{"formula": "Mo1 S8 V2 W1", "sg": "P-6m2", "case": "(0001)-plane biaxial strain: +1.5%, cell clamped out of plane", "xc": "DFT-LDA", "remark": "doubtful", "elastic strain energy [meV per atom]": 6.800, "⟨σ∥⟩ (tension positive) [GPa]": 4.222}
{"formula": "Al1 N4 Y3", "sg": "Cmmm", "case": "ordered Immm structure with 42% unlike-atom pairs", "xc": "WC", "computed electronic band gap [eV]": 0.29}
{"formula": "MgHgZnTe3", "sg": "C222", "xc": "GGA-PBEsol", "atomic volume [Å³ per atom]": 31.9}
{"formula": "Al2 Co1 Ni1", "sg": "P2_1", "xc": "DFT-LDA", "computed electronic band gap [eV]": 0.00}
{"formula": "ordered Cd0.5Zn0.5Cl2", "sg": "I-4", "xc": "GGA-PBEsol", "computed electronic band gap [eV]": 3.48}
{"formula": "O6 Sn1 Ti1 Zn2", "sg": "R3", "case": "+0.5% uniaxial strain parallel to [0001]", "xc": "GGA-PBEsol", "atomic volume [Å³ per atom]": 10.8}
{"formula": "hcp Ag", "xc": "SevenNet-l3i5 (machine-learned potential)", "atomic volume [Å³ per atom]": 18.1, "experimental value": "volume 17.81 Å³/atom (diffraction)"}
{"formula": "Al8 As3 P2 Sb3", "sg": "P3m1", "case": "+2.4% uniaxial deformation along [0001], cell otherwise fixed", "xc": "GGA-PBE", "elastic strain energy [meV per atom]": 5.678, "tension-positive uniaxial stress [GPa]": 3.005}
{"formula": "Ta3Se2", "sg": "Aem2", "xc": "MACE-MPA-0 (machine-learned potential)", "remark": "without LO-TO splitting", "highest optical phonon frequency at Γ [cm-1]": 222}
{"formula": "Cd1 Mg1 O6 Sn2", "sg": "R3", "xc": "WC", "computed electronic band gap [eV]": 1.54}
{"formula": "Cu1 Sb1 Sr1", "sg": "P6_3/mmc", "case": "ε_biax = +3% in the (0001) plane", "xc": "vdW-DF2", "remark": "doubtful: the gap is so narrow that the bands may be crossed or inverted", "computed electronic band gap [eV]": 0.06}
{"formula": "Cd1 Hg1 Se1 Te1", "sg": "R3m", "xc": "PET-MAD-S 1.6 (machine-learned potential)", "atomic volume [Å³ per atom]": 32.3}